First-principles data

With PBE+SOC, we obtain for NiAs-type barium oxide (+1% (0001) biaxial strain, out-of-plane dimension fixed) a strain energy per atom of 2.276 meV atom⁻¹ and a mean in-plane stress (negative in compression) of 1.704 GPa.
With LDA, we obtain for α-quartz silica (space group P3_121) ((11-20) in-plane biaxial strain of +2%) a strain energy per atom of 3.087 meV atom⁻¹ and a mean in-plane stress (negative in compression) of 2.066 GPa.
With MACE-MPA-0 (machine-learned potential), we obtain for Cu2CoMnO4 (space group I-4m2) (+1% (001) biaxial strain, out-of-plane dimension fixed) (remark: doubtful: it relaxed to a cell whose proportions differ from the given one's by over 8%) a strain energy per atom of 2.803 meV atom⁻¹ and a mean in-plane stress (negative in compression) of 4.169 GPa.
With PBEsol, we obtain for ZrV3Si8 (space group C222) a V/N of 13 Å³/atom.
With r²SCAN, we obtain for ordered Sn1.5Ge1.5N4 (space group C2) (ε_[100] = +1%, uniaxial) a V/N of 13 Å³/atom.
With LDA, we obtain for ordered ZnSe0.75Te0.25 (space group P3m1) a CBM effective mass of 0.08 m0.
Calculations on alpha-Bi2Pd (starting from the C2/m structure) with r2SCAN+D3(BJ) yield a density of electronic states g(E) within roughly 0.2 eV on either side of the Fermi level of 0.346 states/eV per atom.
With PBE+D3(BJ), we obtain for B2NAs (space group Pmm2) a V/N of 13 Å³/atom.
Calculations on AgV2TiF11 (space group C2/m) with PBE+U yield a unit-cell edge length a of 8.752 Å, a b lattice parameter of 7.008 Å, a c of 7.325 Å and a conventional-cell β of 112.0 deg.
Calculations on PbSi3C2Ge2 (space group P3m1) with PBEsol yield a density of electronic states g(E) within roughly 0.2 eV on either side of the Fermi level of 0.214 states/eV per atom.
With r²SCAN, we obtain for RbScO2 (space group P6_3/mmc) ((0001) in-plane biaxial strain of -4.5%) a hole effective mass m_h* harmonically averaged over directions of 1.246 m0, a strain energy per atom of 57.66 meV atom⁻¹ and a mean in-plane stress (negative in compression) of -15.24 GPa.
Calculations on LaBi2AlO6 (space group R3) with MACE-MPA-0 (machine-learned potential) yield a single-crystal elastic constant C11 of 121.3 GPa, a single-crystal elastic constant C12 of 116.7 GPa, a single-crystal elastic constant C13 of 38.87 GPa, a single-crystal elastic constant C33 of 113.7 GPa and a single-crystal elastic constant C44 of 11.99 GPa.
Calculations on CdGeN2 (space group P3m1) (+3% biaxial strain in the (0001) plane) with PET-OMat-S (machine-learned potential) yield a V/N of 15 Å³/atom.
With PBE0@PBE, we obtain for ordered BaHf0.5Zr0.5O3 (space group P4/mmm) (pressure: 3 GPa) a computed energy band gap of 5.9 eV.
With r²SCAN, we obtain for a two-dimensional (2D) nanosheet of PbGeSe2Te (at the lattice parameters of PbSnSe2Te) (remark: doubtful: the average over energy may be far from the value at the Fermi level itself, and can even change the other way) a density of electronic states g(E) within roughly 0.2 eV on either side of the Fermi level of 0.572 states/eV per atom.
Calculations on V5C2N3 (space group R-3m) (pressure: 8 GPa) with PBEsol yield a unit-cell edge length a of 2.866 Å, a c of 35.34 Å, a mass density of 6.358 g cm⁻³, a mean distance to the closest neighbouring atom of 2.016 Å and a ⟨d_NN⟩ (V site, 6-fold coordination) of 2.031 Å.
In the lab, YTaO4 (P2/c) shows an optical gap of 5.1 eV (at an unstated temperature, from absorption and luminescence, on a powder). With r²SCAN, we obtain for yttrium tantalate (space group P2_1) ((001) in-plane biaxial strain of +2%) a computed energy band gap of 3.5 eV.
Calculations on C14 Laves phase TiFe2 (space group P6_3/mmc) (ε_[0001] = +2.4%, uniaxial) with PBE (remark: doubtful) yield a computed energy band gap of 0.0 eV.
With MACE-MPA-0 (machine-learned potential), we obtain for TiSiO4 (space group C2) (+1.5% biaxial strain in the (100) plane, other dimensions held) a strain energy per atom of 2.765 meV atom⁻¹ and a mean in-plane stress (negative in compression) of 0.316 GPa.
Calculations on ZrHfGe2Si2 (space group C2) with WC yield a density of electronic states g(E) within roughly 0.2 eV on either side of the Fermi level of 0.313 states/eV per atom.
With optB88-vdW, we obtain for potassium cadmium trichloride (space group Pm-3m) a computed energy band gap of 1.8 eV.
With AM05, we obtain for Hf2Pb3C3Sn2 (space group R3m) a formation energy from the elements of 1.0 eV/atom.
Calculations on Y3ScO6 (space group Cm) with MACE-MPA-0 (machine-learned potential) yield a formation energy from the elements of -3.6 eV/atom.
As measured, TiO2 (anatase, I41/amd) has an electron mass of 1 m_e (single crystal). Calculations on titanium dioxide(B) (space group C2/m) with GFN1-xTB (tight binding) (remark: doubtful) yield a CBM effective mass of 2.45 m0.